Calculations on gamma-TiAl with DFT (LDA) yield a volume of 15.3 Å³/atom.
In the lab, TaCl3 (Fd-3m) shows a volume of 41.17 Å³/atom (diffraction). With r2SCAN0, we obtain for TaCl3 in C2/m, monoclinic a volume of 24.4 Å³/atom.
As measured, RhSe2 (Pa-3) has a volume of 17.84 Å³/atom (diffraction). With PBE+D3, we obtain for pyrite-type RhSe2 a volume of 18.1 Å³/atom.
Experiment gives NaSc(SeO3)2 (Pnma) a volume of 14.24 Å³/atom (298 K, diffraction). Calculations on NaSc(SeO3)2 in Pnma with r2SCANh yield a volume of 14.2 Å³/atom.
Experiment gives K2SO4 (Pnma) a volume of 15.36 Å³/atom (200 K, diffraction). Calculations on orthorhombic K2SO4 with r2SCAN+D4 yield a volume of 15.1 Å³/atom.
In experiments on BaNd2ZnO5 (I4/mcm), the volume is 14.72 Å³/atom (diffraction). With r2SCAN+rVV10, we obtain for BaNd2ZnO5 in I4/mcm, tetragonal a volume of 14.6 Å³/atom.
With HSE06+D3, we obtain for L21 Ni2ZrAl a volume of 13.5 Å³/atom.
In the lab, SrIn2O4 (Pnma) shows a volume of 13.10 Å³/atom (diffraction). Calculations on SrIn2O4 in Pnma with MS2 yield a volume of 13.3 Å³/atom.
Experimentally, La2O2S (P-3m1) has a volume of 19.70 Å³/atom (diffraction). With RPBE, we obtain for hexagonal La2O2S in P-3m1 a volume of 20.5 Å³/atom.
Experimentally, KBaB5O9 (P21/c) has a volume of 12.29 Å³/atom (296 K, diffraction). With LAK, we obtain for KBaB5O9 in P2_1/c, monoclinic a volume of 12.4 Å³/atom.
With PBE+U, we obtain for 2H-MoSe2 a volume of 24.0 Å³/atom.
Experimentally, Co2Si (Pnma) has a volume of 10.89 Å³/atom (diffraction). Calculations on alpha-Co2Si with AM05 yield a volume of 10.2 Å³/atom.
When Be4B (P4/nmm) is measured, the volume is 8.00 Å³/atom (diffraction). With rVV10, we obtain for Be4B in P4/nmm, tetragonal a volume of 7.8 Å³/atom.
With rVV10, we obtain for Ag2WO4 in Pnn2 a volume of 13.9 Å³/atom.
When YSb (Fm-3m) is measured, the volume is 29.28 Å³/atom (diffraction). With DFT-r2SCAN, we obtain for rocksalt YSb a volume of 29.9 Å³/atom.
In the lab, Ni2B (I4/mcm) shows a volume of 8.82 Å³/atom (diffraction). With revPBE+D3, we obtain for Ni2B in I4/mcm a volume of 8.4 Å³/atom.